Experiment gives Tl2Te3 (C2/c) a band gap of 0.7 eV (single crystal, conductivity and Hall effect). Calculations on Tl2Te3 (Cc) (on the r2SCAN+rVV10 structure) with QSGW with the vertex yield a calculated minimum direct energy gap of 1.14 eV.

In the lab, CsB3O5 (P212121) shows an optical gap of 7.42 eV (absorption edge). With G0W0 from PBE, we obtain for CsB3O5 (P212121) (on the r2SCAN structure) a calculated electronic band gap of 8.56 eV.

With GGA-PBEsol, we obtain for Fe3Al2Si4 (Cmcm) a spin moment at the Fe site of 0.00 Bohr magnetons.

Measurements on Mn2O3 (Pbca) find an ordered moment of 3.1 μB (for Mn, 2 K, neutron powder diffraction). Calculations on Mn2O3 (Pbca) with DFT-LDA yield a spin moment at the Mn site of 3.05 Bohr magnetons.

Experimentally, CrAs (Pnma) has a volume of 15.57 Å³/atom (diffraction). With PBE0, we obtain for MnP-type chromium arsenide a V/N of 17.0 Å^3/atom.

Experimentally, YH2 (Fm-3m) has a formation enthalpy of -226 kJ/mol (from hydrogen-saturated metal and H2 gas, van't Hoff plot). Calculations on fluorite-type yttrium dihydride with vdW-DF2 yield an enthalpy of formation of -0.74 eV/atom.

With r²SCAN, we obtain for BaCuSF (P4/nmm) an enthalpy of formation of -2.28 eV/atom.

With vdW-DF3-opt2, we obtain for Se5 Sn1 Sr2 (P21212) a calculated minimum direct energy gap of 0.88 eV.

Experimentally, MoO2 (P21/c) has a = 5.618, b = 4.867, c = 5.637 Å (monoclinic, powder XRD, on the paper's own axes). Calculations on distorted rutile molybdenum dioxide with DFT-LDA yield a lattice parameter a of 5.491 Å, a b lattice parameter of 4.820 Å, a unit-cell edge length c of 5.578 Å and a beta of 120.29 deg.

Calculations on barium yttrium tantalate (Ba2YTaO6) (Fm-3m) with B3LYP (remark: of the electrons alone, at long wavelengths) yield an optical refractive index of 2.00 and a Δn of 0.000.

Calculations on lanthanum dititanate (La2Ti2O7) (P21) (on the r2SCAN structure) with r2SCAN with independent particles and HSE06's gap yield an optical dielectric constant of 4.75.

As measured, CuGaO2 (R-3m) has a highest zone-centre phonon of 729 cm⁻¹ (rhombohedral delafossite, Raman spectroscopy). With GGA-PBE, we obtain for delafossite CuGaO2 (R-3m) (remark: without LO-TO splitting) an ω_max(Γ) of 676 cm⁻¹.

Calculations on Na1 O4 V2 (C2/c) with rev-vdW-DF2 yield an enthalpy of formation of -2.39 eV/atom.

Experimentally, KO2 (I4/mmm) has a volume of 18.16 Å³/atom (diffraction). With rev-vdW-DF2, we obtain for tetragonal potassium superoxide a V/N of 16.6 Å^3/atom.

In the lab, CaMoO4 (I41/a) shows a bulk modulus of 81.5 GPa (scheelite, 298 K, isothermal, K' fixed at 4, high-pressure X-ray diffraction). With PBE0, we obtain for scheelite-type calcium molybdate an incompressibility of 78 GPa.

Calculations on Cs1 La1 O12 P4 (P21) with B3LYP yield a calculated electronic band gap of 7.34 eV.

Calculations on H-phase Ti2CS with optB88-vdW yield a stiffness matrix element C33 of 356 GPa, a stiffness matrix element C44 of 159 GPa and a stiffness matrix element C66 of 118 GPa.

With GGA-PBEsol, we obtain for BeAlSiO4(OH) (P21/c) a stiffness matrix element C33 of 304 GPa, a stiffness matrix element C44 of 99.7 GPa and a stiffness matrix element C66 of 77.2 GPa.

With r²SCAN, we obtain for rubidium tetrachloroaurate (RbAuCl4) (C2/c) a cohesive energy of 2.67 eV/atom.

Calculations on Cl1 Na3 O4 W1 (P4/nmm) with HSE06, corrected for spin-orbit coupling yield an enthalpy of formation of -2.12 eV/atom.

With vdW-DF2, we obtain for Mn1 Pd1 (Pm-3m) an enthalpy of formation of -0.27 eV/atom.

With PBEsol+U, on the crystal relaxed again in that, with a U of 3.5 eV on Fe, we obtain for cubic iron(II,III) oxide (remark: the highest polar mode's) a zone-centre transverse optical phonon frequency of 647 cm⁻¹.

Experiment gives PbF2 (Fm-3m) a shear modulus of 22.97 GPa (fluorite, 300 K, Hill average of single-crystal elastic constants, ultrasonic pulse), a Young's modulus of 60.6 GPa (β), a Poisson's ratio of 0.33 (β), a C11 of 88.8 GPa (cubic, single crystal, 300 K) and a C12 of 47.2 GPa (cubic, single crystal, 300 K). With PBE0, we obtain for PbF2 (Fm-3m) a G_iso of 25.1 GPa, an isotropic modulus of elasticity E of 67.4 GPa, an orientation-averaged Poisson's ratio of 0.344, a stiffness matrix element C11 of 110 GPa, a stiffness matrix element C12 of 52.9 GPa and a stiffness matrix element C13 of 52.9 GPa.

In experiments on PbSe (Fm-3m), the volume is 28.45 Å³/atom (120 K, diffraction). With PET-OMat (a learned potential that was trained on PBE), at its own relaxed structure and not DFT's, we obtain for rock-salt lead selenide (Fm-3m) a V/N of 30.0 Å^3/atom.

When KMnF3 (Pm-3m) is measured, a = 4.19 Å. With HSEsol, we obtain for cubic perovskite KMnF3 (Pm-3m) a lattice parameter a of 4.154 Å.

With GGA-PBEsol, we obtain for spinel CdCr2Se4 (Fd-3m) a stiffness matrix element C33 of 98.7 GPa, a stiffness matrix element C44 of 33.5 GPa and a stiffness matrix element C66 of 33.5 GPa.

Experimentally, Sr2TiO4 (I4/mmm) has a band gap of 3.52 eV (powder, 295 K, diffuse reflectance). Calculations on Ruddlesden-Popper strontium orthotitanate (I4/mmm) (on the r2SCAN structure) with r2SCAN with spin-orbit coupling yield a calculated electronic band gap of 2.43 eV.

In the lab, Fe2O3 (R-3c) shows a formation enthalpy of -823 kJ/mol (298 K). With r²SCAN, we obtain for hematite (ferric oxide) an enthalpy of formation of -1.70 eV/atom.

Calculations on Cs1 S2 Sb1 (P21/c) (on the r2SCAN+rVV10 structure) with r2SCANh yield a calculated electronic band gap of 2.70 eV.

Calculations on copper aluminate spinel with BLYP yield a spin moment at the Cu site of 0.61 Bohr magnetons.

With optB88-vdW, we obtain for B2 HoRh (remark: 4f moments left out) a spin moment at the Rh site of 0.00 Bohr magnetons.

When EuS (Fm-3m) is measured, the C44 is 27 GPa (ultrasonic velocity). Calculations on rock-salt europium sulfide with GGA-PBEsol yield a stiffness matrix element C33 of 164 GPa, a stiffness matrix element C44 of 30.1 GPa and a stiffness matrix element C66 of 30.1 GPa.